Calculated properties

Calculations on silicon diselenide in I-42d, tetragonal with PBE yield a density of 3.744 g/cm3, an average nearest-neighbour interatomic distance of 2.314 Å, a lattice parameter a of 5.984 Å, a lattice parameter c of 9.216 Å and an average distance from the Si site to its 4 nearest neighbors of 2.314 Å. In experiments on SiSe2 (Ibam), the density is 3.65 g/cm³. With r2SCAN, we obtain for cesium hexafluorosilicate in Fm-3m, cubic a density of 3.863 g/cm3, an average nearest-neighbour interatomic distance of 2.030 Å, a lattice parameter a of 8.885 Å and an average distance from the Cs site to its 12 nearest neighbors of 3.184 Å. Measurements on it find a = 8.89 Å. Calculations on Sn2Ge5Te7 in C2/m, monoclinic with PBEsol yield a density of 6.538 g/cm3, an average nearest-neighbour interatomic distance of 2.948 Å, a lattice parameter a of 18.49 Å, a b-axis lattice constant of 4.246 Å, a lattice parameter c of 10.43 Å and a conventional unit cell angle β of 112.1 deg. Calculations on Sc3Ga2N5 in R-3m with PBEsol yield a density of 5.450 g/cm3, an average nearest-neighbour interatomic distance of 2.180 Å, a lattice parameter a of 3.108 Å, a lattice parameter c of 37.62 Å and an average distance from the Ga site to its 6 nearest neighbors of 2.155 Å. With PBE, we obtain for TaC in P63/mmc a density of 12.14 g/cm3, an average nearest-neighbour interatomic distance of 2.147 Å, a lattice parameter a of 3.718 Å, a lattice parameter c of 4.410 Å and an average distance from the Ta site to its 4 nearest neighbors of 2.161 Å. Experiment gives TaC (Fm-3m) a density of 14.1 g/cm³. Calculations on W2SSe3 in P-6m2, hexagonal with PBE+D3(BJ) yield a density of 9.191 g/cm3, an average nearest-neighbour interatomic distance of 2.493 Å, a lattice parameter a of 3.245 Å and a lattice parameter c of 25.23 Å. Calculations on Zn2HgSeTe2 in P3m1 with PBEsol yield a density of 6.522 g/cm3, an average nearest-neighbour interatomic distance of 2.602 Å, a lattice parameter a of 4.293 Å, a lattice parameter c of 10.62 Å and an average distance from the Zn site to its 4 nearest neighbors of 2.603 Å. With PBEsol, we obtain for BiRuO3 in R3m, rhombohedral a density of 9.478 g/cm3, an average nearest-neighbour interatomic distance of 2.047 Å, a lattice parameter a of 5.738 Å, a lattice parameter c of 6.600 Å and an average distance from the Ru site to its 6 nearest neighbors of 2.011 Å. With PBEsol, we obtain for PdMg3 in Pm-3m, cubic a density of 4.153 g/cm3, an average nearest-neighbour interatomic distance of 2.938 Å, a lattice parameter a of 4.154 Å and an average distance from the Mg site to its 12 nearest neighbors of 2.938 Å. With PBEsol, we obtain for In2Sn in Fm-3m, cubic a density of 6.507 g/cm3, an average nearest-neighbour interatomic distance of 3.068 Å, a lattice parameter a of 7.084 Å and an average distance from the In site to its 4 nearest neighbors of 3.068 Å. Calculations on Ge2S3Se in P3m1, trigonal with rev-vdW-DF2 yield a density of 4.302 g/cm3, an average nearest-neighbour interatomic distance of 2.461 Å, a lattice parameter a of 3.475 Å, a lattice parameter c of 11.83 Å and an average distance from the Ge site to its 6 nearest neighbors of 2.470 Å. Calculations on V2Cl in C222, orthorhombic with r2SCAN yield a density of 5.064 g/cm3, an average nearest-neighbour interatomic distance of 2.388 Å, a lattice parameter a of 3.217 Å, a b-axis lattice constant of 4.919 Å, a lattice parameter c of 5.691 Å and an average distance from the Cl site to its 4 nearest neighbors of 2.476 Å. With r2SCAN, we obtain for Ga3NPAs in P3m1 a density of 5.079 g/cm3, an average nearest-neighbour interatomic distance of 2.186 Å, a lattice parameter a of 3.703 Å, a lattice parameter c of 18.11 Å and a mean first-shell distance at the Ga site of 2.262 Å. With PBEsol, we obtain for ScLaSi2O7 in C2 a density of 4.197 g/cm3, an average nearest-neighbour interatomic distance of 1.736 Å, a lattice parameter a of 6.916 Å, a b-axis lattice constant of 8.767 Å, a lattice parameter c of 4.668 Å and a conventional unit cell angle β of 100.2 deg. With PBEsol, we obtain for face-centered cubic titanium a density of 4.758 g/cm3, an average nearest-neighbour interatomic distance of 2.869 Å, a lattice parameter a of 4.058 Å and a smallest separation between any titanium atom and another atom of 2.869 Å. When Ti (fcc, Fm-3m) is measured, a = 4.116 Å (film, nanostructure, nanocrystalline, ECR plasma sputtered on NaCl, X-ray and electron diffraction). When Ti (α, P63/mmc) is measured, the density is 4.505 g/cm³ (298 K, X-ray lattice constants). With PBE, we obtain for Sr2Ni2O5 in P4/mmm a density of 5.516 g/cm3, an average nearest-neighbour interatomic distance of 2.025 Å, a lattice parameter a of 5.558 Å, a lattice parameter c of 3.631 Å and a mean first-shell distance at the Ni site of 1.935 Å. With PBEsol, we obtain for HfVO4 in P-4m2, tetragonal a density of 8.166 g/cm3, a lattice parameter a of 3.442 Å, a lattice parameter c of 5.038 Å and an average distance from the V site to its 4 nearest neighbors of 1.945 Å. With PBEsol, we obtain for AlBiFe2O6 in R3 a density of 6.816 g/cm3, an average nearest-neighbour interatomic distance of 1.965 Å, a lattice parameter a of 5.198 Å, a lattice parameter c of 13.86 Å and an average distance from the Al site to its 6 nearest neighbors of 1.944 Å. With r2SCAN, we obtain for rock salt lead telluride in Fm-3m, cubic a density of 8.015 g/cm3, an average nearest-neighbour interatomic distance of 3.261 Å, a lattice parameter a of 6.522 Å and an average distance from the Te site to its 6 nearest neighbors of 3.261 Å. Experiment gives it a density of 8.16 g/cm³ (altaite, 293 K) and a = 6.46 Å (cubic, 298 K). With PBEsol, we obtain for CoFeB in Ima2, orthorhombic a density of 8.136 g/cm3, an average nearest-neighbour interatomic distance of 2.104 Å, a lattice parameter a of 4.147 Å, a b-axis lattice constant of 4.976 Å, a lattice parameter c of 4.968 Å and an average distance from the Fe site to its 15 nearest neighbors of 2.447 Å. Calculations on Zn2GeTe3 in P3m1, trigonal with rev-vdW-DF2 yield a density of 5.118 g/cm3, an average nearest-neighbour interatomic distance of 2.691 Å, a lattice parameter a of 4.329 Å, a lattice parameter c of 11.72 Å and a mean first-shell distance at the Te site of 2.715 Å. With PBE, we obtain for Hg2HfZrSi2 in P-3m1, trigonal a density of 10.57 g/cm3, an average nearest-neighbour interatomic distance of 2.804 Å, a lattice parameter a of 4.633 Å, a lattice parameter c of 6.146 Å and an average distance from the Hg site to its 3 nearest neighbors of 2.677 Å. Calculations on Ti4S2Se3Te3 in P3m1, trigonal with PBE+D3(BJ) yield a density of 5.424 g/cm3, an average nearest-neighbour interatomic distance of 2.562 Å, a lattice parameter a of 3.483 Å, a lattice parameter c of 25.50 Å and an average distance from the Ti site to its 6 nearest neighbors of 2.610 Å. Calculations on TiTaO4 in I-4m2, tetragonal with PBE yield a density of 6.388 g/cm3, an average nearest-neighbour interatomic distance of 2.004 Å, a lattice parameter a of 3.923 Å, a lattice parameter c of 9.889 Å and an average distance from the Ta site to its 6 nearest neighbors of 2.001 Å.